{"compound": "lonsdaleite (C)", "system": "(0001) face, 14.6 Å film with H-terminated surfaces", "method": "LAK", "E_vac − E_CBM [eV]": 0.50}
{"compound": "rhombohedral Pb4S3Se", "space_group": "R-3m", "system": "(11-20) face, 10.7 Å thick film", "method": "DFT-PBE", "E_vac − E_CBM [eV]": 4.21}
{"compound": "monoclinic In3GaSe4", "space_group": "Pm", "system": "2D sheet, 2L", "method": "PBE0@PBE", "remark": "doubtful", "E_vac − E_CBM [eV]": 4.14}
{"compound": "tungstenite (WS2)", "space_group": "P63/mmc", "system": "2D sheet, 3L", "method": "DFT (LDA)", "E_vac − E_CBM [eV]": 4.26, "lab value": "WS2 (R3m): electron affinity = 3.62 eV (film, 1 layer, inverse photoemission with UPS)"}
{"compound": "wurtzite ZnO", "space_group": "P63mc", "system": "(10-10) surface, 11.2 Å film", "method": "DFT-PBEsol", "E_vac − E_CBM [eV]": 4.98, "lab value": "electron affinity = 4.6 eV ((10-10) face)"}
{"compound": "MgTe", "system": "(11-20) thin film, thickness of about 9 Å, with substitution of the outermost Te by Se", "method": "DFT-PBE", "E_vac − E_CBM [eV]": 3.36}
{"compound": "orthorhombic AgCuS", "space_group": "Cmcm", "system": "(010) face, 13.7 Å thick film", "method": "DFT-PBE", "E_vac − E_CBM [eV]": 4.32}
{"compound": "hexagonal BP", "space_group": "P63/mmc", "system": "2D sheet, 5L", "method": "rev-vdW-DF2", "E_vac − E_CBM [eV]": 5.30}
{"compound": "Ge2Al2S5", "space_group": "P-3m1", "system": "sheet, 1 layer", "method": "vdW-DF-C09", "E_vac − E_CBM [eV]": 5.36}
{"compound": "monoclinic Tl3AsSe2S", "space_group": "Cm", "system": "(010) face, 14.4 Å thick film", "method": "MS2", "E_vac − E_CBM [eV]": 3.50}
{"compound": "LuOBiS2", "space_group": "P4/nmm", "system": "sheet, 1 layer", "method": "r2SCAN+rVV10", "E_vac − E_CBM [eV]": 3.94}
{"compound": "MoWS4", "system": "2D sheet", "method": "DFT-PBE", "E_vac − E_CBM [eV]": 3.96}
{"compound": "quartz-type GeO2", "system": "(0001) face, 9.5 Å thick film", "method": "DFT-HSE06", "E_vac − E_CBM [eV]": 4.33}
{"compound": "orthorhombic GeS", "system": "2D sheet, 1L", "method": "DFT-r2SCAN", "E_vac − E_CBM [eV]": 3.24, "lab value": "GeS (Pnma): electron affinity = 4.11 eV (photoemission ionisation energy minus band gap)"}
{"compound": "Hf3S5Te", "system": "2D sheet", "method": "DFT-PBEsol", "remark": "doubtful", "E_vac − E_CBM [eV]": 5.06}
{"compound": "triclinic AuH4CoO4", "space_group": "P-1", "system": "2D sheet, 1L", "method": "r2SCAN+rVV10", "E_vac − E_CBM [eV]": 2.57}
{"compound": "Sb2Se3", "space_group": "Pnma", "system": "sheet, 1 layer", "method": "RPBE+D3", "E_vac − E_CBM [eV]": 3.96, "lab value": "Sb2Se3 (Pnma): electron affinity = 4.15 eV"}
{"compound": "monoclinic MgSiO3", "space_group": "C2/m", "system": "(100) face, 5.2 Å thick film", "method": "DFT-PBEsol", "E_vac − E_CBM [eV]": 3.45}
{"compound": "alpha-NaS", "space_group": "P-62m", "system": "(10-10) face, 17.7 Å thick film", "method": "revTPSS", "E_vac − E_CBM [eV]": 3.24}
{"compound": "orthorhombic GeSi3", "space_group": "Pmma", "system": "(110) face, 4.1 Å film with H-terminated surfaces", "method": "DFT-r2SCAN", "E_vac − E_CBM [eV]": 3.02}
{"compound": "tetragonal HfSnO4", "space_group": "I41md", "system": "(110) face, 9.6 Å thick film", "method": "HSE06@PBE", "E_vac − E_CBM [eV]": 4.99}
{"compound": "orthorhombic Ga2AlAs3", "space_group": "Imm2", "system": "(010) face, 6.0 Å thick film", "method": "DFT-PBEsol", "E_vac − E_CBM [eV]": 5.05}
{"compound": "rhombohedral Zn2SSe", "space_group": "R3m", "system": "(11-20) face, 7.9 Å thick film", "method": "WC", "E_vac − E_CBM [eV]": 3.87}
{"compound": "double perovskite Ba2YNbO6", "system": "(110) face, 6.0 Å thick film", "method": "HSE06@PBE", "E_vac − E_CBM [eV]": 2.48}